Calculated properties

Compound; Space group; Case; Method; Remark; Calculated Eg [eV]; observed
LaBiAl2O6; P-3m1; -; PBEsol; -; 2.1; -
AgSbSe2; P3m1; -; LDA; -; 0.4; AgSbSe2 (Fm-3m): band gap = 0.58 eV (298 K)
CuAu-ordered InGaP2; P-4m2; -2% biaxial strain in the (001) plane; PBE; -; 0.8; InGaP2 (phase not stated): band gap = 1.83 eV (p-type)
NaLi2Sc3N3Cl3; Cm; +2.4% biaxial strain in the (010) plane; HSE06; -; 4.7; -
ferroelectric LiNbO3; R3c; +1.6% uniaxial strain along [11-20]; HSE06; -; 4.8; unstrained LiNbO3 (R3c): optical gap = 3.83 eV (optical absorption)
ScTaO4; Cmmm; -; GW (G0W0@PBE); -; 4.1; -
HfSnS2Te2; -; free-standing 2D crystal, -1.5% uniaxial strain in its plane, at right angles to a shortest lattice vector; RPBE; -; 0.0; -
ScGe2SbTe5; P3m1; at 2 GPa; rev-vdW-DF2; -; 0.3; -
CdHg4Te5; I-4m2; +1.5% biaxial strain in the (100) plane; HSE06+D3(BJ); doubtful: the step to a band edge, which was taken from another method's bands, may not hold here; 0.0; unstrained Hg0.8Cd0.2Te (alloy, F-43m): band gap = 0.16 eV (298 K, optical absorption)
BaSrTi2O6; R3m; +1% biaxial strain in the (0001) plane; PBE+U; -; 2.6; BaSrTi2O6 (alloy, Pm-3m): band gap = 3.46 eV (film, optical absorption edge)
gamma-WO3; -; -; HSE06@PBE; -; 3.0; band gap = 2.8 eV (approximate)
Ge2As2Te5; P-3m1; +1.2% biaxial strain in the (0001) plane; HSE03; -; 0.4; -
Bi5SbSe2Te7; P3m1; -0.5% biaxial strain in the (0001) plane; HSE06@PBE; -; 0.4; -
VRuSi; P31m; on the lattice of WRuSi; LDA; -; 0.0; -
Sr2CaF6; Immm; at 10 GPa; HSE06; -; 9.8; -
AgBr; Fm-3m; on the lattice of AgCl; HSE06; -; 2.0; unstrained AgBr (rock-salt, Fm-3m): band gap = 2.7 eV
V3ReS4Se4; P3m1; at 4 GPa; PBE+D3(BJ); -; 0.0; -
zinc-blende AlP; F-43m; +1.5% biaxial strain in the (001) plane; GW (G0W0@PBEsol); -; 2.1; unstrained AlP (F-43m): band gap = 2.45 eV (300 K, indirect)
BiNbO4; I-4m2; at 10 GPa; RPBE; -; 0.8; BiNbO4 (Pnna): optical gap = 3.08 eV (at an unstated temperature, by diffuse reflectance, on a polycrystal)
Sr2ZrTiO6; P4mm; -; rSCAN; -; 3.0; -
InTe; P-6m2; -; r2SCAN+rVV10; -; 0.7; InTe (tetragonal TlSe-type, I4/mcm): band gap = 0.4 eV (77 K, scanning tunnelling spectroscopy)
Si5GeN8; Cc; -; PBEsol; -; 4.2; -
delafossite AgTaN2; R-3m; -; HSE06@PBE; -; 1.9; -
MoSnS4; P-6m2; -; HSEsol; -; 0.5; -
Hg4Sn2S5Te; P3m1; -; PBE; -; 0.0; -
PbCdSSe; R3m; -1.5% biaxial strain in the (0001) plane; PBE0; -; 1.6; -
CsBr; P63/mmc; -; GW (G0W0@LDA); -; 6.6; CsBr (Pm-3m): band gap = 7.3 eV
HfTiN2; Pmmn; -; WC; -; 0.0; -
CdZn6Se2Te5; R3m; -; PBE; -; 0.2; -
ErS2; P4/nmm; -; PBEsol; -; 0.0; -
CuInAsCl; I212121; +2% biaxial strain in the (100) plane, other dimensions held; LDA; -; 0.0; -
BaSr2Zr3O9; P-3m1; on the lattice of BaSr2Ti3O9; PBE; -; 3.5; -